## LiYSiO4 (P21/c)
r2SCAN meta-GGA results
calculated band gap: 5.86 eV

## Y-Mg-Zn compound YMgZn (P6̄2m), (112̄0) surface plane
r2SCAN meta-GGA results
surface energy: 1.16 J/m2

## Ir-Cu compound IrCu₂ (C2/m), (112̄) surface plane
the study of adsorption in BEEF-vdW (on RPBE's structures) results
σ_BEEF-vdW(ΔE_ads(H)): 0.09 eV
BEEF-vdW ensemble standard deviation of the CO adsorption energy: 0.14 eV
standard deviation of E_ads(H) − E_ads(CO) over the BEEF-vdW ensemble: 0.08 eV

## α-Si₃N₄
G0W0@r2SCAN results
calculated Eg^G₀W₀: 7.01 eV
measured: optical gap 5.6 eV (powder, diffuse reflectance edge)

## TiWB2 (Amm2)
r2SCAN meta-GGA results
K0: 295 GPa

## BiNiO₃ (bismuth nickel oxide) (P2₁/c)
r2SCAN meta-GGA results
remark: the magnetic order is undecided
total magnetic moment per atom: 0.20 μB per atom

## Ho-Ni-Cu compound HoNiCu₄ (P6̄m2), (101̄0) surface plane
the study of adsorption in BEEF-vdW (on RPBE's structures) results
BEEF-vdW ensemble standard deviation of the OH adsorption energy: 0.34 eV
σ_BEEF-vdW(ΔE_ads(Cl)): 0.25 eV
standard deviation of E_ads(Cl) − E_ads(OH) over the BEEF-vdW ensemble: 0.13 eV

## LaRu₃B₂ (lanthanum ruthenium boride) (P6/mmm)
DFT-LDA results
modulus of elasticity in shear: 109 GPa
E-modulus: 285 GPa

## Zn₂GeON₂ (P6₃mc)
HSE06 hybrid DFT results
calculated band gap: 3.01 eV

## Ca₇ZnZr₁₂O₃₂ (calcium zinc zirconium oxide) (Cm), start: r²SCAN
GW (G0W0@r2SCAN) results
calculated band gap: 5.93 eV

## Cd₃In₂S₆ (cadmium indium sulfide) (P3m1)
r2SCAN+rVV10 results
E_f: -0.72 eV per atom

## Hg₂GeSiP₄ (I4̄)
the study of doping limits (r2SCAN+rVV10, against HSE06's band edges) results
CBM energy minus n-type Fermi-level pinning energy: 0.23 eV
EF − EV at the p-type doping limit: 0.17 eV
lesser of the p-type doping limit above EV and the n-type doping limit below EC: 0.17 eV

## Ag₂CuAsSe₄ (I4̄2m)
HSE06 hybrid DFT results
calculated band gap: 0.05 eV

## MnNiP2 (Pmc21)
r2SCAN meta-GGA results
elongation of the crystal's equilibrium form: 1.04
flatness of the Wulff polyhedron: 1.08
weighted surface energy of the Wulff shape: 1.06 J/m2
E_f of a 5 nm nanoparticle: -0.382 eV per atom

## Cu-Zn-Al compound Cu₄ZnAl₅ (P3̄m1), (011̄2) surface plane
r2SCAN meta-GGA results
work function Φ: 4.15 eV

## In4GeS3 (I4/mmm)
r2SCAN meta-GGA results
density: 5.89 g/cc
formation energy with respect to competing phases: 102 meV atom⁻¹
energy of cohesion: 3.22 eV per atom
total DOS at the Fermi energy: 0.24 per eV per atom